Computed values

Compound, Symmetry, System, Functional, Remark, Result, observed
orthorhombic Ge3Si3N8, "Imm2, #44", -2% biaxial strain in the (001) plane, PET-OMAD-S (machine-learned potential), -, "energy relative to the unstrained cell 11.55 meV/atom; mean in-plane stress, positive in tension -10.40 GPa", -
orthorhombic TaNbMo2, "Imm2, #44", -, PET-OMat-S (machine-learned potential), -, shear modulus (Hill average) 71.50 GPa; Young's modulus (Hill average) 193.3 GPa; Poisson's ratio (Hill average) 0.352; longitudinal speed of sound in a polycrystal 5.235 km/s; transverse speed of sound in a polycrystal 2.501 km/s; elastic Debye temperature 326.2 K, -
L12 trinickel silicide, -, at 2.5 GPa, CHGNet 0.3.0 (machine-learned potential), -, volume 10.6 Å³ per atom, -
cubic MgZnGa4O8, "F-43m, #216", on the lattice of MgZnAl4O8, GGA-PBE, -, bulk modulus 256 GPa, -
PtNiGe2, Pmn21, -1% biaxial strain in the (001) plane, GGA-PBEsol, -, "density of states within about 0.2 eV of the Fermi level 0.344 states/eV per atom; energy relative to the unstrained cell 2.148 meV/atom; mean in-plane stress, positive in tension -2.175 GPa", -
triclinic Rb4FeGe2O7, "P-1, #2", -, PBE+U, -, energy of formation -1.98 eV per atom, -
Ru, Fm-3m, -, LDA, -, volume 13.3 Å³ per atom, Ru (P63/mmc): volume = 13.55 Å³/atom (diffraction)
trigonal SiGe, "P3m1, #156", +2% uniaxial strain along [0001], GFN1-xTB (tight binding), -, calculated band gap 0.25 eV, "Si0.5Ge0.5 (alloy, amorphous): optical gap = 1.45 eV (film, hydrogenated a-Si,Ge:H, about 50 at.% Ge, glow discharge, Tauc plot)"
trigonal InGa2As3, "P3m1, #156", "+1.6% biaxial strain in the (10-10) plane, other dimensions held", vdW-DF-C09, doubtful: the gap is so narrow that the bands may be crossed or inverted, calculated smallest direct gap 0.070 eV, -
Al3PAs2, P3m1, -, SevenNet-l3i5 (machine-learned potential), -, elastic constant C44 29.74 GPa, -
HfPtS2Te2, -, "sheet, +1% uniaxial strain in its plane, at right angles to a shortest lattice vector", optB86b-vdW, -, "density of states within about 0.2 eV of the Fermi level 0.273 states/eV per atom; energy relative to the unstrained cell 0.251 meV/atom; uniaxial stress, positive in tension 0.368 N/m", -
PrCuO2, R-3m, -2% uniaxial strain along [1-100], GGA-PBE, -, net moment 0.50 μB per atom, -
CSi5, I-4m2, +0.75% shear strain between [100] and [001], GGA-PBE, -, density of states within about 0.2 eV of the Fermi level 0.057 states/eV per atom, -
orthorhombic Ta2NbCN2, "Imm2, #44", +1% biaxial strain in the (001) plane, PET-OMat-S (machine-learned potential), -, volume 12.0 Å³ per atom, -
tetragonal Ta2Co, "I4/mcm, #140", "+2% biaxial strain in the (001) plane, other dimensions held", SevenNet-l3i5 (machine-learned potential), -, "energy relative to the unstrained cell 18.30 meV/atom; mean in-plane stress, positive in tension 9.001 GPa", -
vacancy-ordered double perovskite dipotassium hexabromoplatinate, -, -, TASK, -, mean electron mass 0.60 electron masses, -